When neutral Vac_Ti in TiSiO4 [Cmmm] (24-site supercell) is calculated with HSE03 (remark: doubtful), the total spin moment per cell is 3.996 Bohr magnetons.

We ran DFT (PBEsol) on an Al4GaAs3Sb2(11-20) slab [R3m] (4.2 Å thick film) and found that its calculated VBM–CBM gap is 1.59 eV.

We ran SCAN on the (010) surface of Ga2AlPAs2 [Imm2] (4.0 Å film) and found that its EA is 3.53 eV.

When a trigonal Te(0001) slab (4.0 Å thick film) is calculated with DFT (PBE), the vacuum work function is 4.12 eV. As measured, Te (P3121) has a work function of 4.72 eV.

When Sn2Ag3Co3 [Pmm2] is calculated with DFT (PBE), the N(E) within ~0.4 eV of E_F is 0.980 states/eV per atom, the spin polarization P close to the Fermi level is -58.82 % and the maximum spin magnetic moment on a single atom is 1.431 Bohr magnetons.

When a TiO2-II(010) slab (5.4 Å thick film) is calculated with DFT-LDA, the VBM depth below vacuum is 7.72 eV. Experimentally, TiO2 (phase not stated) has an ionisation energy of 7.3 eV.

We ran r2SCAN meta-GGA on AlCuAg2 [Cm] and found that its cell volume per atom is 15.1 A^3/atom.

We ran DFT-LDA on a 2D sheet of orthorhombic GeSe (number of layers: 3) and found that its VBM depth below vacuum is 4.47 eV. In the lab, GeSe (orthorhombic (GeS-type, Pnma)) shows an ionisation energy of 5.47 eV (photoemission).